Ta2CrB2 (P4/mbm): theory against experiment

Lattice constant a. Calculations give 5.934 Å with PBE and 5.917 Å with r2SCAN. Measurements give 5.905 Å (powder, experimental cell quoted from ICSD 613557).

Lattice constant c. Calculations give 3.243 Å with PBE and 3.222 Å with r2SCAN. In the lab it is 3.231 Å (powder, experimental cell quoted from ICSD 613557).